Q: What does mBEEF give for L10 NiPd (remark: doubtful)?
A: The magnetic moment is 0.0 μ_B/atom.

Q: What does GGA-PBEsol give for gamma′-Co4N (ε_biax = +2.4% in the (001) plane, all other strains zero)?
A: The magnetic moment is 1.3 μ_B/atom.

Q: What does r²SCAN give for rhombohedral Pt3In2Te2 (No. 166)?
A: The density ρ is 11.78 g/cm³, the ⟨d_NN⟩ is 2.747 Å, the cell length a is 5.733 Å, the c-axis lattice parameter is 15.90 Å and the average distance from the Pt site to its 10 nearest neighbors is 2.874 Å.

Q: What does AM05+U give for orthorhombic BeZnCd2SeTe3 (No. 38)?
A: The cell volume per atom is 28 Å3/atom.

Task: estimate the r²SCAN result for GdSF (P4/nmm).
Answer: lowest zone-center optical phonon frequency (negative if imaginary) 86.70 cm^-1

Q: What does GGA-PBEsol give for CsInBr3 (Fm-3m) (on the lattice of CsInCl3)?
A: The ⟨d_NN⟩ is 2.945 Å and the average first-shell bond length around the Br site is 2.719 Å.

Q: What does MACE-MPA-0 (machine-learned potential) give for triclinic ZrTiV2O8 (No. 1)?
A: The G_Hill is 62.84 GPa, the Young's modulus (Voigt–Reuss–Hill average) is 165.7 GPa, the largest normal-mode wavenumber at the simulation cell's Brillouin-zone center is 740.5 cm^-1, the alloy formation enthalpy from the Pc parent compounds ZrVO4 and TiVO4 is 11.51 meV atom⁻¹, the ν_H is 0.318 and the longitudinal sound speed in the polycrystalline material is 7.160 km/s.

Task: estimate the PBEsol+SOC result for tetragonal Mg4Co (No. 87).
Answer: DOS within ~0.2 eV of E_F 0.419 states/eV per atom

Task: estimate the GGA-PBEsol result for hexagonal BaCuP (No. 194).
Answer: cell length a 4.122 Å, c-axis lattice parameter 9.135 Å, density ρ 5.729 g/cm³ and ⟨d_NN⟩ 2.686 Å
As measured, it has a = 4.239 Å (X-ray diffraction).

Task: estimate the GGA-PBEsol result for orthorhombic SrLaAgSeTe2 (No. 63).
Answer: cell volume per atom 29 Å3/atom

Task: estimate the LDA result for monoclinic HgYOSe (No. 5).
Answer: hole effective mass m_h* harmonically averaged over directions 0.726 mₑ

Q: What does r2SCAN+SOC give for tetragonal HfZr5Rh4Cu2 (No. 107) (+1.5% isotropic strain within the (110) plane)?
A: The DOS within ~0.4 eV of E_F is 0.812 states/eV per atom, the total energy per atom referenced to zero strain is 2.986 meV atom⁻¹ and the direction-averaged in-plane stress σ_ip (positive for tension) is 1.747 GPa.